{"formula": "NiPtFeMn", "sg": "Pmmm, No. 47", "case": "biaxial ε_∥ = -2.4%, (001) plane", "xc": "GGA-PBEsol", "calculated energy gap [eV]": 0.00}
{"formula": "titanium dioxide", "sg": "P3221, No. 154", "case": "in the SnO2 lattice", "xc": "GGA-PBE", "calculated energy gap [eV]": 3.51, "measured": "unstrained TiO2 (anatase, I41/amd): band gap 3.2 eV"}
{"formula": "Hf4S7Se", "sg": "R3m, No. 160", "xc": "B3LYP", "calculated energy gap [eV]": 1.73}
{"formula": "KBa4Sb3O", "sg": "I4/mcm", "xc": "GGA-PBE", "calculated energy gap [eV]": 1.04}
{"formula": "B4 zinc oxide", "case": "+1.5% axial strain in the [0001] direction", "xc": "GW (G0W0 from PBE)", "calculated energy gap [eV]": 1.98, "measured": "unstrained ZnO (wurtzite, P63mc): band gap 3.4 eV (300 K)"}
{"formula": "KNaLi2Se2", "sg": "P4mm", "xc": "GW (G0W0 from PBE)", "calculated energy gap [eV]": 3.65}
{"formula": "Si3CGe2", "sg": "P3m1, No. 156", "case": "biaxial ε_∥ = +0.75%, (0001) plane", "xc": "GGA-PBEsol", "calculated energy gap [eV]": 0.00}
{"formula": "Li2NF", "sg": "P-6m2", "case": "at 5 GPa", "xc": "GGA-PBEsol", "calculated energy gap [eV]": 0.00}
{"formula": "LuSc3N", "sg": "Pm-3m, No. 221", "xc": "r²SCAN", "calculated energy gap [eV]": 0.00}
{"formula": "Cd6SSe2Te3", "sg": "P3m1, No. 156", "xc": "B3LYP", "calculated energy gap [eV]": 1.20}
{"formula": "Al2PSb", "sg": "R3m", "case": "-1% uniaxial strain along [0001]", "xc": "HSE06@PBE", "calculated energy gap [eV]": 1.01}
{"formula": "cubic strontium titanate", "case": "at a pressure of 3 GPa", "xc": "GW (G0W0 from PBE)", "calculated energy gap [eV]": 3.34, "measured": "SrTiO3 (cubic perovskite, Pm-3m) at ambient pressure: band gap 3.2 eV"}